DFT results

* orthorhombic Sr2BaO3 (Immm): AFQMC on the volume (with the RPA's size correction) AFQMC equilibrium volume 18.44 Å3/atom, AFQMC volume correction -0.5 %, AFQMC bulk modulus 85.9 GPa
* tetragonal In2GeS (I-42d): AFQMC on the volume (with the RPA's size correction) AFQMC equilibrium volume 27.18 Å3/atom, AFQMC volume correction -2.2 %, AFQMC bulk modulus 60 GPa
* cubic silver hexafluorophosphate (AgPF6) (Fm-3m): AFQMC on the volume (with the RPA's size correction) AFQMC equilibrium volume 17.00 Å3/atom, AFQMC volume correction 2.8 %
* CaSnF6 (Fm-3m): AFQMC on the volume (with the RPA's size correction) AFQMC equilibrium volume 18.52 Å3/atom, AFQMC volume correction -0.1 %, AFQMC bulk modulus 61.2 GPa
* Ruddlesden–Popper Sn2Ba3O7: AFQMC on the volume (with the RPA's size correction) AFQMC equilibrium volume 15.29 Å3/atom, AFQMC volume correction -1.1 %, AFQMC bulk modulus 122 GPa
* orthorhombic BeZnO2 (Pna2_1): AFQMC on the volume (with the RPA's size correction) AFQMC equilibrium volume 9.08 Å3/atom, AFQMC volume correction 0.9 %, AFQMC bulk modulus 169.5 GPa
* tetragonal YCs3F6 (I4/mmm): AFQMC on the volume (with the RPA's size correction) AFQMC equilibrium volume 24.63 Å3/atom, AFQMC volume correction -2.6 %; vs expt.: volume = 23.21 Å³/atom (diffraction)
* Ba2O(SeO4) (C2/m): AFQMC on the volume (with the RPA's size correction) AFQMC equilibrium volume 18.30 Å3/atom, AFQMC volume correction -2.1 %, AFQMC bulk modulus 33.9 GPa
* elpasolite YNaK2F6: AFQMC on the volume (with the RPA's size correction) AFQMC equilibrium volume 16.59 Å3/atom, AFQMC volume correction -0.2 %